DFT results

The (201) surface plane of Ga2TeS2 (Cc) was studied in r²SCAN+rVV10, where its E_surf equals 0.40 J m-2.
Within DFT-r2SCAN, K2TiSi3O9 (P63/m) is found to have a magnetization M of 0.00 μB per atom.
Within DFT-PBEsol, intermetallic Zr4Co2In5 (P2/m) is found to have an atomic volume of 19.7 Å³/atom.
Cs8Mg4MoO4(SeO4)7·24H2O (P1) was studied in DFT-r2SCAN, where its ΔHf equals -1.33 eV per atom.
SnTi3Ca4Si4O20 (P-1) was studied in a hybrid's calculation of manganese's light (HSE06 ΔSCF on r²SCAN+U's structure, scaled to measurement), where its Mn²⁺ emission energy equals 1.964 eV.
Ga5GeSb3Te (P1) was studied in the study of doping limits (r²SCAN+rVV10, against HSE06's band edges), where its lowest Fermi level attainable by p-type doping, referenced to the VBM equals -0.04 eV and its n-type dopability limit below the conduction-band minimum (CBM) equals 0.60 eV.
manganese iridium oxide (MnIrO4) (I4_1md) was studied in DFT-HSE06, where its calculated band gap equals 1.26 eV.
Within r²SCANh, zinc vanadium tungsten oxide (Zn16VW7O32) (C2) is found to have a ΔHf of -1.75 eV per atom.
CaGaO4B (Ccc2) was studied in a learned potential, on slabs that it relaxed and DFT didn't, where its weighted surface energy ⟨γ⟩ from the Wulff construction (slabs optimised with an ML potential, not with DFT) equals 0.78 J m-2, its Wulff area fraction of the main facet family from slabs relaxed with a machine-learning potential but not with DFT equals 44 %, its Wulff shape flatness (MLIP-relaxed slabs, no DFT relaxation) equals 1.66, its elongation of the Wulff construction from slabs optimized with a machine learning interatomic potential but not with DFT equals 1.73 and its sphericity Ψ of the Wulff construction from slabs optimized with a machine-learned interatomic potential and not with DFT equals 0.79.
Ruddlesden-Popper TiSr2O4 (I4/mmm) was studied in DFT-HSE06 (remark: or more), where its me* (HSE06, heaviest direction) equals 50 m_0.
Within G0W0 with spin-orbit coupling, Rb2NaInBr6 (Fm-3m) is found to have a calculated band gap of 4.53 eV.
Within DFT-r2SCAN, the (011) surface plane of scandium palladium telluride (Sc7Pd2Te2) (Imm2) is found to have an E_surf of 0.86 J m-2.
Within DFT-r2SCAN, intermetallic Mn5Fe3 (Cmmm) is found to have a minimum swap energy ΔE_swap over pairs of unlike atoms of 0.14 eV.
Within AMSET (on r²SCAN's bands), MgMo3S4 (P-1) (wavelength: 365, thickness: 1000, diameter: 30, bias: 2, gap: HSE06, bands: semilocal) is found to have a photodiode electron mobility μn of 32.8 cm2/V·s and a mobility μp of holes in the photodiode material of 14.0 cm2/V·s.
Within DFT-r2SCAN, intermetallic Ta2W3 (I4/mmm) is found to have an atomic volume of 16.6 Å³/atom.
Within DFT-HSE06, gallium oxide (GaO) (Imm2) is found to have a calculated direct band gap of 2.83 eV and a calculated E_gap with SO coupling of 2.81 eV.
Within DFT-r2SCAN, intermetallic PtZnGa (P6_3/mmc) is found to have an atomic volume of 14.9 Å³/atom.
intermetallic Sr3Rh2Sn7 (Cmmm) was studied in DFT-r2SCAN, where its minimum swap energy ΔE_swap over pairs of unlike atoms equals 1.31 eV.
calcium thorium nitride (CaThN2) (R-3m) was studied in DFT-r2SCAN, where its ΔHf equals -1.63 eV per atom.
Within DFT-r2SCAN, the (201) surface plane of scandium zirconium nitride (Sc2Zr2N3) (C2/m) is found to have an E_surf of 2.06 J m-2.
gallium tin niobium oxide (Ga15Sn8NbO32) (P1) was studied in DFT-r2SCAN, where its shear modulus G equals 27 GPa and its Young's modulus E equals 69 GPa.
Experiment gives SnSe2 (P-3m1) an electron affinity of 5.18 eV (n-type). The (0001) surface plane of 1T-SnSe2 (P-3m1) was studied in r²SCAN+rVV10, where its semilocal electron affinity χ = E_vac − EC equals 5.40 eV and its semilocal ionization energy equals 6.03 eV.
Within the study of a defect (r²SCAN, against HSE06's band edges), a substitutional Si impurity at the P site (Si_P) in zinc indium tin phosphide (ZnIn2SnP4) (I-42m) is found to have a formation energy of the defect with the Fermi level at mid-gap, under growth conditions that favour it of 1.67 eV.
Within DFT-r2SCAN, zirconium ruthenium silicide (Zr2Ru5Si3) (Cmc2_1) is found to have an equilibrium crystal shape (ECS) elongation of 1.05, an equilibrium crystal shape (ECS) flatness of 1.04, a relative area of the most exposed facet family in the Wulff construction of 17 %, an area-averaged γ of the equilibrium crystal shape (ECS) of 2.31 J m-2, a ΔEf (5 nm particle) of -0.472 eV per atom and a Wadell sphericity of the Wulff polyhedron of 0.97.